First-principles data

| Formula | Space group | System | Functional | Remark | Cell volume per atom [Å3/atom] | observed |
|---|---|---|---|---|---|---|
| Bi$_4$Se$_4$IBr$_2$Cl | Cm | - | SevenNet-l3i5+D3(BJ) (machine-learned potential) | - | 31.6 | - |
| AuCoP | F$\bar{4}$3m | - | r²SCAN | - | 15.1 | - |
| InGa3Sb3As | Pmm2 | +1.5% uniaxial strain along [100] | MACE-MPA-0 (machine-learned potential) | - | 29.9 | - |
| AlN | P4$_2$/mnm | - | optPBE-vdW | - | 11.1 | AlN (P63mc): volume 10.43 Å³/atom (diffraction) |
| InBi | F$\bar{4}$3m | - | TPSS | - | 39.5 | InBi (P4/nmm): volume 29.88 Å³/atom (diffraction) |
| TiZr5N6 | P4/mmm | - | LDA | - | 11.3 | - |
| Na$_3$LiTe$_2$ | P$\bar{4}$m2 | - | PBEsol | - | 29.6 | - |
| FePd$_2$Cu | P4/mmm | under uniaxial strain of -0.75% in the [001] direction | HISS | doubtful: it relaxed to a cell whose proportions differ from the given one's by over 8% | 14.3 | - |
| PdCu$_2$ | C2/m | 4 GPa | PET-OMat-S (machine-learned potential) | - | 12.8 | - |
| Ca6ZrSe8 | Fm-3m | at 2 GPa | PET-OMat-S+D3(BJ) (machine-learned potential) | - | 25.3 | - |
| CoNiGeSi$_3$ | R3m | under uniaxial strain of +1.6% in the [0001] direction | HSE06 | - | 13.1 | - |
| stannite Cu2CdSiTe4 | I-42m | +3% biaxial strain in the (110) plane | SevenNet-l3i5+D3(BJ) (machine-learned potential) | - | 28.3 | - |
| wurtzite ZnO | P63mc | +1% uniaxial strain along [1-100] | PBEsol | - | 11.8 | unstrained ZnO (P63mc): volume 11.80 Å³/atom (diffraction) |
| TaAu | Cmme | - | PBEsol | - | 17.2 | - |
| Cs$_2$HfCl$_6$ | Fm$\bar{3}$m | - | r²SCAN | - | 31.8 | - |
| La3HF2Cl6 | Cm | - | BLYP+D3 | - | 23.6 | - |
| Fr$_2$BiP$_2$ | Fmmm | - | PET-MAD-S 1.6 (machine-learned potential) | - | 43.5 | - |
| Ba$_3$W$_2$O$_9$ | R$\bar{3}$m | - | SOGGA | - | 13.8 | Ba3W2O9 (R-3c): volume 14.77 Å³/atom (diffraction) |
| TiRh2Ge2 | I4/mmm | +2% biaxial strain in the (001) plane | PET-OMat-S (machine-learned potential) | - | 16.6 | - |
| HfZr$_2$WN$_4$ | P2/m | - | PET-OMat-S (machine-learned potential) | - | 11.5 | - |
| MoIr | P4/mmm | - | optB88-vdW | - | 15.0 | MoIr (Pmma): volume 14.64 Å³/atom (diffraction) |
| ZrNbSiC | P$\bar{6}$m2 | - | PBEsol | - | 14.6 | - |
| TaW$_2$ | Fd$\bar{3}$m | - | TPSS | - | 17.1 | - |
| HgBr$_3$ | C2 | - | HSE06 | doubtful: it relaxed to a cell whose proportions differ from the given one's by over 8% | 42.5 | - |